CuAu-ordered CuInS2 in P-4m2, no. 115 was studied in evGW0@r²SCAN, where its calculated minimum direct energy gap equals 0.547 eV and its median photon energy hν for optical transitions equals 4.922 eV. Experimentally, CuInS2 (chalcopyrite, I-42d) has a band gap of 1.5 eV.

Within AM05, Y2Au4In3 in P-3m1, no. 164 (lattice parameters set to Y2Ni4In3 values) is found to have a near-Fermi-level density of states (DOS, window half-width ≈ 0.2 eV) of 0.306 states/eV per atom.

Within PBEsol, Cu4Al in P213, no. 198 (+2% biaxial strain parallel to (110), zero out-of-plane strain) is found to have a calculated E_g of 0.00 eV.

Within r2SCAN, Mg2Ni3Si Laves phase (-2% strain applied along the [0001] axis) is found to have a volume per atom of 12.8 A^3/atom.

In3Al2BAs6 in P3m1 was studied in MACE-MPA-0 (machine-learned potential), where its ΔH_f equals -0.11 eV/atom.

ordered GaAs0.75Sb0.25 in R3m, no. 160 was studied in r2SCAN, where its calculated density equals 5.353 g/cm³, its mean nearest-neighbor separation equals 2.474 angstrom, its unit cell dimension a equals 4.092 angstrom, its cell length c equals 40.14 angstrom and its avg. NN distance at the Ga site (4 neighbors) equals 2.508 angstrom.

Li2HgGeS2Se2 in Fmm2, no. 42 (lattice parameters set to Li2HgSiS2Se2 values) was studied in r2SCAN, where its Debye temperature from elastic constants equals 226.1 K.

Pb2Ti4O9F2 in C2/m, no. 12 (-1% (010) biaxial strain) was studied in r2SCAN, where its unit cell dimension a equals 14.62 angstrom, its b-axis length equals 3.852 angstrom, its cell length c equals 10.17 angstrom, its calculated density equals 6.248 g/cm³, its mean nearest-neighbor separation equals 1.985 angstrom and its shortest O–neighbor distance in the first coordination shell equals 1.769 angstrom. Experiment gives Pb2Ti4O9F2 (C2/m) a = 14.63, b = 3.83 Å (powder, synchrotron X-ray Rietveld refinement, on the paper's own axes).

Ti4CoNi8Al3 in P4/mmm, no. 123 (at a pressure of 8 GPa) was studied in HSE06, where its magnetization M equals 0.52 Bohr magnetons per atom.

TiAl2 in I41/amd, no. 141 (-1.6% (100) biaxial strain) was studied in MACE-MPA-0 (machine-learned potential), where its volume per atom equals 15.5 A^3/atom. In the lab, unstrained TiAl2 (Cmmm) shows a volume of 16.09 Å³/atom (diffraction).

Within PET-OMAD-S (machine-learned potential), Sc2AsSb in R-3m is found to have a volume per atom of 22.0 A^3/atom.

Within LDA, NbWAl6 in Cmmm (remark: doubtful: it includes the strain energy of another functional's geometry) is found to have a ΔH_f of -0.29 eV/atom.

H3GaNF3 in Aem2, no. 39 (+0.75% (010) biaxial strain) was studied in GLLB-SC, where its CBM effective mass equals 0.61 mₑ.

Within optB88-vdW, Ca2In in Pnma is found to have a calculated E_g of 0.00 eV.

LaIrH6 in R-3m was studied in PBEsol, where its B_0 equals 75 GPa.

Within PBEsol, ordered Zr2.5Ti0.5GaC in Amm2, no. 38 is found to have a Debye temperature from elastic constants of 462.0 K.